DFT results

## Cs₂HgS₂ in Pbam
r²SCAN results
remark: doubtful: it includes the strain energy of another functional's geometry
enthalpy of formation: -1.1 eV per atom

## Na₂S in P6₃/mmc
LDA results
enthalpy of formation: -1.1 eV per atom
expt.: Na2S (cubic, Fm-3m): formation enthalpy = -372 kJ/mol (298 K)

## W₂S₃Se in P2/m
MACE-MPA-0+D3(BJ) (machine-learned potential) results
enthalpy of formation: -0.9 eV per atom

## Al3PAs2 in P3m1
r²SCAN results
enthalpy of formation: -0.7 eV per atom

## PbIn2O4 in Cc
PW91 results
remark: doubtful: it includes the strain energy of another functional's geometry
enthalpy of formation: -1.3 eV per atom

## GeBiSbTe₄ in I4̄m2
PBE results
enthalpy of formation: 0.0 eV per atom

## RuNi in P4/mmm
PBE results
enthalpy of formation: 0.2 eV per atom

## HfMoN₂ in P6̄
MS2 results
remark: doubtful: it includes the strain energy of another functional's geometry
enthalpy of formation: -1.2 eV per atom

## InGaPSb in Cm
r²SCAN results
remark: doubtful: it includes the strain energy of another functional's geometry
enthalpy of formation: -0.3 eV per atom

## Li2MnFeO4 in C2/c
PBE+U results
enthalpy of formation: -2.1 eV per atom

## AlZrTaC₃ in C2/m
r²SCAN results
remark: doubtful: it includes the strain energy of another functional's geometry
enthalpy of formation: -0.5 eV per atom

## SnSi2Ge3 in I-4m2
r²SCAN results
enthalpy of formation: 0.1 eV per atom

## W₂HfSnTe₈ in C2/m
LDA results
remark: doubtful: it includes the strain energy of another functional's geometry
enthalpy of formation: -0.1 eV per atom

## Ni₂MnIn in Pm3̄m
PBE results
enthalpy of formation: -0.1 eV per atom
expt.: Ni2MnIn (Fm-3m): formation enthalpy = -98 kJ/mol, or -0.254 eV per atom (give or take 0.021, by direct reaction calorimetry)

## MoGePt in I4mm
PBE results
enthalpy of formation: 0.0 eV per atom

## Ge₃Si₅C₄ in P3m1
PET-OMat-S (machine-learned potential) results
enthalpy of formation: 0.4 eV per atom

## GdFe₆Ge₅Si in Cmcm
PBE+U results
enthalpy of formation: -0.3 eV per atom

## Hf₂Pt₂SSe₇ in P3m1
LDA results
remark: doubtful: it includes the strain energy of another functional's geometry
enthalpy of formation: -0.9 eV per atom

## Hf3Si3N8 in R3
BLYP results
remark: doubtful: it includes the strain energy of another functional's geometry
enthalpy of formation: -1.3 eV per atom

## ScGa₂AlO₆ in R3
SevenNet-0 (machine-learned potential) results
enthalpy of formation: -2.6 eV per atom

## Mg₃STe₂ in I4̄m2
PBE results
enthalpy of formation: -1.0 eV per atom

## NbMoS4 in Cm
rev-vdW-DF2 results
enthalpy of formation: -1.1 eV per atom

## HS in P63mc
rev-vdW-DF2 results
enthalpy of formation: 0.2 eV per atom

## Ge₂SbAlTe₅ in P3m1
PBE+SOC results
remark: doubtful: it includes the strain energy of another functional's geometry
enthalpy of formation: -0.2 eV per atom

## FeNi2Cl6, sheet
PBEsol results
enthalpy of formation: -0.7 eV per atom

## columbite-type MgNb₂O₆
SevenNet-0+D3(BJ) (machine-learned potential) results
enthalpy of formation: -2.7 eV per atom
expt.: formation enthalpy = -2576 kJ/mol (powder, DSC heat of reaction of MgO with Nb2O5)

## Nb₂CrSi₆ in C222
r²SCAN results
enthalpy of formation: -0.4 eV per atom

## MgZnO₂ in Cmmm
PBE results
enthalpy of formation: -2.0 eV per atom

## SrSnP in P6̄m2
PET-OMat-S (machine-learned potential) results
enthalpy of formation: -0.5 eV per atom

## Co₂PdMn in P2₁/m
optB88-vdW results
remark: doubtful: it includes the strain energy of another functional's geometry
enthalpy of formation: 0.1 eV per atom

## Ga₂AlN₃ in P6₃mc
PET-MAD-S 1.6 (machine-learned potential) results
enthalpy of formation: -1.0 eV per atom

## Pd₄GeGa in P6̄m2
LDA results
remark: doubtful: it includes the strain energy of another functional's geometry
enthalpy of formation: -0.5 eV per atom